Computed values

Ta2O5 [Pmmn], +0.75% biaxial strain in the (001) plane by PET-MAD-S 1.6 (machine-learned potential) => energy difference ΔE with respect to the unstrained lattice 2.219 meV per atom, direction-averaged in-plane stress σip (positive for tension) 3.363 GPa
Zn2Mg5O7 [I4/mmm, no. 139], +2.4% strain along [001], no Poisson relaxation by PBE => average electron effective mass 0.29 m_e
CoKO2 [Cmme, no. 67] by PBEsol => longest Co bond length in the first coordination shell 1.738 Å
Al6As5Sb [P3m1, no. 156], (0001) in-plane biaxial strain of +1% by GFN1-xTB (tight binding) => energy difference ΔE with respect to the unstrained lattice 1.669 meV per atom, direction-averaged in-plane stress σip (positive for tension) 1.189 GPa
Al2GaP2As [P3m1] by GW (G0W0 from PBE) => theoretical direct gap Eg,dir 2.124 eV
SbB2N3 [P63/mcm, no. 193] by rev-vdW-DF2 => mh* (harmonic average over directions) 1.170 m_e, shear modulus (VRH average) 71.80 GPa, Young's modulus (Voigt–Reuss–Hill average) 185.5 GPa, elastic modulus C11 571.2 GPa, elastic modulus C12 268.8 GPa
wurtzite CdSe [P63mc], -1.6% biaxial strain in the (11-20) plane by bond-order (force field) => lowest zone-center optical phonon frequency (negative if imaginary) 58.33 cm^-1
PbCoNb [F-43m, no. 216] by PBE (remark: without LO-TO splitting) => top zone-centre optical mode 232 cm^-1
AgLa [Pm-3m, no. 221] by PBE => atomic volume 28 Å³/atom; vs measured: volume = 26.58 Å³/atom (diffraction)
Mo2W5N7 [P-6m2, no. 187], uniaxially strained by +2% along [0001] by r2SCAN => lattice parameter along the a axis 2.845 Å, unit cell dimension c 20.62 Å, mass per unit volume 13.89 g/cm^3, average nearest-neighbour interatomic distance 2.177 Å, minimum first-shell coordination distance d_min of N 2.138 Å, longest N bond length in the first coordination shell 2.286 Å
Re2CsP2 [I4/mmm, no. 139] by LDA => electronic DOS in a window of about ±0.2 eV centered on the Fermi energy 0.719 states/eV per atom
wurtzite AgBr [P63mc] by PBEsol (remark: doubtful) => static k value 7; vs measured: AgBr (bromirite, Fm-3m): static permittivity = 12.4